| crystal | space group | case | theory | result | experiment |
|---|---|---|---|---|---|
| fcc Ta | - | - | PBEsol | mean atomic volume 18.2 Å³ per atom | Ta (P-421m): volume 18.44 Å³/atom (295 K, diffraction) |
| CaMn₄O₈ | #166 | (0001) biaxial strain, ε = +0.5% | PBE | electronic DOS in a window of about ±0.4 eV centered on the Fermi energy 0.363 states/eV per atom; spin polarization around the Fermi energy -98.41 %; highest spin magnetic moment among all atomic sites 2.479 μB | - |
| FeTaP₂I₂ | #187 | - | PBE+D3(BJ) | lattice parameter a 3.430 Å; unit-cell edge length c 12.00 Å; density 7.503 g cm⁻³; mean nearest-neighbour distance 2.545 Å; minimum distance from Fe to its nearest neighbors 2.281 Å; longest Fe–X distance (X = first-shell neighbor) 2.281 Å | - |
| CuBiS2 | P3m1 | - | SevenNet-l3i5 (machine-learned potential) | mean atomic volume 24.1 Å³ per atom | CuBiS2 (Pnma): volume 21.85 Å³/atom (diffraction) |